First-principles data

AlGa5Se6, two-dimensional structure, both in-plane lattice constants changed by +0.75%; HSE06@PBE (remark: doubtful); conduction band minimum below the vacuum level: 3.67 eV
tetragonal Ba2HfZrP4 (P4mm); MACE-MPA-0 (machine-learned potential) (remark: without LO-TO splitting); top zone-centre optical mode: 362 1/cm
trigonal Al3PAsSb (P3m1); PET-MAD-S 1.6 (machine-learned potential); mean atomic volume: 24.2 Å³ per atom
In2NP (P-3m1); rev-vdW-DF2; mass per unit volume: 6.708 g/cc; mean nearest-neighbour (NN) spacing: 2.506 Å; length of lattice vector a: 3.430 Å; lattice parameter c: 6.672 Å; In-site bond length averaged over the 3 nearest neighbours: 2.414 Å
chalcopyrite CdSiAs2 (I-42d), +1.5% biaxial strain in the (001) plane; GGA-PBE; lowest zone-centre optic mode frequency (negative when imaginary): 46.15 1/cm
ruthenium; GFN1-xTB (tight binding) (remark: without LO-TO splitting); top zone-centre optical mode: 200 1/cm
rhombohedral CdGa5P4 (R3m); SevenNet-0 (machine-learned potential); mean atomic volume: 22.2 Å³ per atom
orthorhombic PZO (Amm2), +2% (001) biaxial strain; GGA-PBEsol; longest Zr bond length in the first coordination shell: 2.197 Å; (001) out-of-plane strain: -1.840 %
rhombohedral NbVCSi (R3m); r²SCAN; E_f: -0.43 eV/atom
cubic Mn6Ni16Ge7 (Fm-3m); GGA-PBE; magnetization M: 0.80 μB/atom
tetragonal calcium chloride; GW (G0W0@PBE); calculated direct gap Eg,dir: 8.204 eV; vs experimental value: CaCl2 (Pnnm): band gap 10.5 eV (single crystal, XPS and quantum yield)
CoCuSbP (P3m1), +1% biaxial strain in the (11-20) plane; r²SCAN; mean atomic volume: 15.8 Å³ per atom
In3Ga2N5 (R3m); PET-OMAD-S (machine-learned potential); G_VRH: 62.60 GPa; Hill-averaged Young's modulus: 164.1 GPa; c11: 237.5 GPa; c12: 97.53 GPa; c13: 85.80 GPa; c33: 289.3 GPa
monoclinic Mg2GeSiN4 (Pc), at a pressure of 10 GPa; r²SCAN (remark: without LO-TO splitting); top zone-centre optical mode: 942 1/cm
ScInN2 (P4/mmm); GGA-PBEsol; mean atomic volume: 11.9 Å³ per atom
monoclinic Ba3Ni4Sn8 (C2/m); GGA-PBE; magnetization M: 0.00 μB/atom
Zr3HfO8 (P-4m2), +2% biaxial strain in the (001) plane, other dimensions held; HSE06@PBE; calculated bandgap: 5.83 eV
tetragonal potassium tetrachloropalladate (P4/mmm), +3.6% (100) biaxial strain; GGA-PBEsol; mean atomic volume: 30.2 Å³ per atom; vs experimental value: unstrained K2PdCl4 (P4/mmm): volume 28.77 Å³/atom (diffraction)
monoclinic KMnS2 (C2/c), +1.6% axial strain in the [100] direction; GGA-PBE; length of lattice vector a: 7.231 Å; b: 11.43 Å; lattice parameter c: 5.240 Å; mass per unit volume: 2.620 g/cc; mean nearest-neighbour (NN) spacing: 2.469 Å; shortest K–X distance (X in the first shell): 3.326 Å
GeSiO4 (Cmmm); GGA-PBEsol; mean atomic volume: 8.6 Å³ per atom
SnSe, sheet; PW91 (remark: doubtful); electron effective mass: 0.13 m0
hexagonal WMo6C7 (P-6m2); rev-vdW-DF2; mean atomic volume: 10.3 Å³ per atom
wurtzite AlP (P63mc); MACE-MPA-0 (machine-learned potential); c44: 36.48 GPa; polycrystalline Poisson's ratio ν (Hill average): 0.297; empirical-model Hv: 6.499 GPa; isotropic aggregate VP: 8.032 km/s; isotropic aggregate VS: 4.313 km/s; ΘD (elastic): 521.4 K; vs experimental value: AlP (F-43m): microindentation hardness 5.5 GPa, Debye temperature 687 K (300 K)
β-In2Se3 (R-3m); PBE+D4; mean atomic volume: 24.9 Å³ per atom; vs experimental value: volume 27.85 Å³/atom (diffraction)
MoReS2Se2, two-dimensional structure, uniaxially strained in-plane by +3%, normal to a shortest lattice vector; GGA-PBEsol; length of lattice vector a: 3.124 Å; b: 5.715 Å; mean nearest-neighbour (NN) spacing: 2.425 Å; thickness t measured between outermost atomic centres: 3.400 Å; shortest S–X distance (X in the first shell): 2.367 Å; longest S bond length in the first coordination shell: 2.476 Å
rhombohedral RuCo3GeSi3 (R3), +1.6% axial strain in the [11-20] direction; GGA-PBE; lattice parameter c: 7.989 Å; mass per unit volume: 7.509 g/cc; mean nearest-neighbour (NN) spacing: 2.344 Å; shortest Ru–X distance (X in the first shell): 2.415 Å; longest Ru bond length in the first coordination shell: 2.883 Å; mean lateral strain ε_lat: -0.452 %
monoclinic GaAlN2 (Cm), -1.2% (100) biaxial strain; GGA-PBE; calculated direct gap Eg,dir: 2.882 eV
orthorhombic KLiTa2O6 (Cmmm); GGA-PBEsol (remark: without LO-TO splitting); top zone-centre optical mode: 915 1/cm
CoCu (P-6m2); rSCAN; magnetization M: 0.90 μB/atom
tetragonal Hf2SnSiO8 (I-4m2), +3% biaxial (001) strain at constant perpendicular cell length; GGA-PBE (remark: without LO-TO splitting); top zone-centre optical mode: 864 1/cm
trigonal NbMoS2Se2 (P3m1), using the TiMoS2Se2 cell parameters; optB88-vdW; D(E) averaged from about 0.2 eV below to about 0.2 eV above EF: 0.488 states/eV per atom
AgSb3 (Pm-3m), on the lattice of AgBi3; DFT-LDA; D(E) averaged from about 0.2 eV below to about 0.2 eV above EF: 0.795 states/eV per atom